Calculated properties

monoclinic ScAlIn2N4 in #10, (001)-plane biaxial strain: +2% by GLLB-SC → calculated energy gap 1.64 eV
CaHgI3 in R3c by PBEsol → volume per atom 38.1 Å3/atom
tetragonal CrMoN2 in #123 by PBEsol → DOS near EF (about ±0.2 eV) 0.735 states/eV per atom, mean Fermi speed 3.750 10⁵ m/s, spin polarization near the Fermi level 11.32 %, largest on-site spin moment 2.277 μB
orthorhombic WTaAl4 in #74 by MACE-MPA-0 (machine-learned potential) → incompressibility 159 GPa
triclinic Sr2YV3O9 in #1 by PBE+U → largest on-site spin moment 1.800 μB
β-quartz silicon dioxide, (10-10)-plane biaxial strain: +3% by MACE-MPA-0 (machine-learned potential) → softest optical mode frequency at q = 0 (negative if unstable) 52.05 cm-1
orthorhombic MgMnSn2H6 in #38 by PBE → mass per unit volume 4.416 g/cc, mean nearest-neighbor separation 1.703 Å, unit-cell edge length a 5.448 Å, lattice parameter b 3.212 Å, length of lattice vector c 13.87 Å, ⟨d⟩ from the Mn site to its 4 NNs 1.698 Å
Cd2ZnN2 in I4/mmm by PBEsol → unit-cell edge length a 3.377 Å, length of lattice vector c 12.69 Å, mass per unit volume 7.303 g/cc, mean nearest-neighbor separation 2.064 Å
frankdicksonite (barium fluoride), (110)-plane biaxial strain: -1% by MACE-MPA-0 (machine-learned potential) (remark: without LO-TO splitting) → highest-frequency Γ mode without LO–TO splitting 247 cm-1; vs measured: unstrained BaF2 (fluorite, Fm-3m): highest zone-centre phonon = 240.9 cm⁻¹ (single crystal, 300 K, Raman spectroscopy)
FeCoSi in P-3m1 by PET-OMat-S (machine-learned potential) → elastic constant C44 70.74 GPa
Au2CuSn3 in P-3m1, -1% uniaxial strain along [1-100] by PBEsol → strain averaged over the two transverse directions 0.348 %
Zr2CSn MAX phase in P63/mmc, -0.75% biaxial strain in the (0001) plane by r2SCAN → volume per atom 17.9 Å3/atom
orthorhombic NiRh2Al5 in #25 by PBEsol → DOS near EF (about ±0.2 eV) 0.394 states/eV per atom
orthorhombic GaAlAs2 in #31, lattice parameters set to GaAlP2 values by HSE03 → calculated Eg (direct) 1.753 eV
Al2PAs in R3m by PET-MAD-S 1.6 (machine-learned potential) (remark: without LO-TO splitting) → highest-frequency Γ mode without LO–TO splitting 413 cm-1
tetragonal TiSi3O8 in #122, I212121-type ordering by HSE06 → calculated energy gap 6.01 eV